Calculations on a neutral Se self-interstitial in WMo3S2Se6 (P3m1, trigonal) (36-atom supercell) with LDA yield a computed gap between filled and empty levels of 0.158 eV.

Calculations on TaNbCN (P3m1, trigonal) with PBE yield an energy of formation of -0.73 eV/atom.

With PBE, we obtain for the (001) surface of clinopyroxene MgGeO3 (C2/c) (7.6 Å film) a computed band gap of 1.97 eV. Experimentally, bulk MgGeO3 (Pbca) has an optical gap of 5.68 eV (polycrystal, 295 K, diffuse reflectance).

With PBE, we obtain for a (100) surface slab of CoFe (thickness of about 8 Å, with substitution of the outermost Fe by Mn) (remark: doubtful) a spin polarisation near the Fermi level of -54.53 %.

With LDA, we obtain for Ga2TeS (Pmn21) a volume of 26.3 Å³/atom.

Calculations on cubic YSn3 with r2SCAN yield a mean Fermi velocity of 7.611 10⁵ m/s.

With PBEsol, we obtain for a CdHgSSe(11-20) slab (P3m1, trigonal) (film 8.6 angstroms in thickness) (remark: doubtful: it includes the strain energy of another functional's geometry) a surface energy of 0.24 J/m2.

Calculations on a face-centered cubic aluminum(001) slab (film 6.0 angstroms in thickness) with SevenNet-l3i5 (machine-learned potential) yield a surface energy of 0.88 J/m2. Experimentally, Al (Fm-3m) has a mean surface energy of 1.14 J/m² (at 23-32% of melting temperature, possibly oxidized surface, void annealing).

Calculations on CoPdNi2 (C2/m, monoclinic) with MACE-MPA-0 (machine-learned potential) yield a volume of 12.2 Å³/atom.

With r2SCAN, we obtain for ScTa2V (Pmm2, orthorhombic) a density of states within about 0.4 eV of the Fermi level of 1.117 states/eV per atom.

Calculations on a beta-manganese monoboride(001) slab (film 8.1 angstroms in thickness) with PBEsol yield a density of states within about 0.2 eV of the Fermi level of 0.664 states/eV per atom, a spin polarisation near the Fermi level of 31.19 % and a largest spin moment on one atom of 2.092 μB.

Calculations on neutral antisite As on the Mg sublattice in MgZn2As2P4 (P-42m, tetragonal) (36-atom cell, μ_i = μ_i(pure element)) with SevenNet-l3i5 (machine-learned potential) yield a defect formation energy of 1.13 eV.

Calculations on a Sb4Se3Te3(010) slab (C2/m, monoclinic) (film 8.3 angstroms in thickness) with HSEsol yield an electron affinity of 4.08 eV.

With optB88-vdW, we obtain for a neutral vacant Se site (site 4 of 7) in SnGe7SSe7 (Pm, monoclinic) (32-atom cell, μ_i = μ_i(pure element)) (remark: doubtful: it includes the strain energy of another functional's geometry) a defect formation energy of 1.56 eV.

Calculations on the (11-20) surface of L11 PtCo (R-3m) (5.4 Å film) with PBE yield a net moment of 1.16 μB/atom.

Calculations on a Zn3S2Se(11-20) slab (P3m1, trigonal) (film 7.7 angstroms in thickness) with HSE06 yield a computed smallest direct gap of 3.460 eV.

Calculations on Nb replacing Mo in Na2MoO4 (sodium molybdate) (Fd-3m, cubic) (1-in-4 replacement) with PBEsol yield a computed widest gap near the Fermi level of 4.181 eV and a computed gap between filled and empty levels of 0.000 eV. As measured, undoped Na2MoO4 (Fd-3m) has an optical gap of 4.57 eV (absorption edge from [F(R)hv]^2 plot, UV-Vis diffuse reflectance).

With PET-OMat-S+D3(BJ) (machine-learned potential), we obtain for K4AgAuBi2 (C2/m, monoclinic) a volume of 34.0 Å³/atom.

With rVV10, we obtain for Al4B24CN27 (P1, triclinic) a lattice constant a of 8.499 Å, a lattice constant b of 8.564 Å and a lattice constant c of 8.576 Å.

With PBEsol, we obtain for a Zr2CN(11-20) slab (R-3m, rhombohedral) (film 6.5 angstroms in thickness) a work function of 3.30 eV.

Calculations on a neutral vacant Zr site (site 1 of 2) in Zr4CrN5 (Immm, orthorhombic) (30-atom supercell) with PBEsol yield a mean outward shift of the defect site's first shell of neighbours of 0.084 Å and a largest shift of a host atom of 0.101 Å.

With r2SCAN, we obtain for HfSi7C8 (Pm, monoclinic) a computed widest gap near the Fermi level of 2.213 eV and a computed gap between filled and empty levels of 2.213 eV.

With PBEsol, we obtain for NaInS2 (R-3m, rhombohedral) (remark: doubtful) a hole mass (harmonic mean over directions) of 0.748 m_e.

Calculations on a zinc-blende indium(III) phosphide(110) slab (film 8.3 angstroms in thickness) with PBE+D3(BJ) yield an ionization energy of 5.07 eV. Experimentally, the (110) surface of InP (F-43m) has an ionisation energy of 5.69 eV ((110) face, photoelectric threshold).

Calculations on Se replacing I in a sheet of In2SbI (dopant: Se, 25%) with PBEsol (remark: doubtful: the moment doesn't fit the electron count, so bands are partly filled on this k-mesh) yield a net spin moment of the cell of 0.555 μB and a largest spin moment on one atom of 0.052 μB.

With PBEsol, we obtain for a WC-type chromium monocarbide(11-20) slab (P-6m2, hexagonal) (film 4.0 angstroms in thickness) (remark: doubtful) a computed band gap of 0.00 eV.

With PBE0@PBE, we obtain for YNbO4 (P2/c) a computed band gap of 6.14 eV. In experiments on YNbO4 (monoclinic fergusonite, C2/c), the band gap is 4.55 eV (powder, UV-vis diffuse reflectance).

Calculations on Ge2BiSbTe5 (Cm, monoclinic) with HSE06 (remark: doubtful: it includes the strain energy of another functional's geometry) yield an energy of mixing from Ge2Sb2Te5 and Ge2Bi2Te5 in the Cm structure of 0.531 meV/atom.

Calculations on the (001) surface of FeB (iron monoboride) (Cmcm, orthorhombic) (film 7.4 angstroms in thickness) with PBEsol yield a density of states within about 0.2 eV of the Fermi level of 0.790 states/eV per atom, a spin polarisation near the Fermi level of -59.20 % and a largest spin moment on one atom of 1.629 μB.

Calculations on NaCrSe2 (R-3m, rhombohedral) with PBE yield a lattice constant a of 3.775 Å, a lattice constant c of 20.46 Å, a density of 4.594 g/cm³, a mean distance to the nearest neighbour of 2.675 Å and a shortest distance between two atoms of 2.568 Å. In the lab, it shows a = 3.732, c = 20.396 Å (F5_1).

Calculations on HfSeTe (P3m1, trigonal) with MS2 yield a density of states within about 0.2 eV of the Fermi level of 0.206 states/eV per atom and a mean Fermi velocity of 4.066 10⁵ m/s.

Calculations on a L12 Pt3Zn(111) slab (Pm-3m, cubic) (film 8.9 angstroms in thickness) with LDA (VWN) yield a computed band gap of 0.00 eV.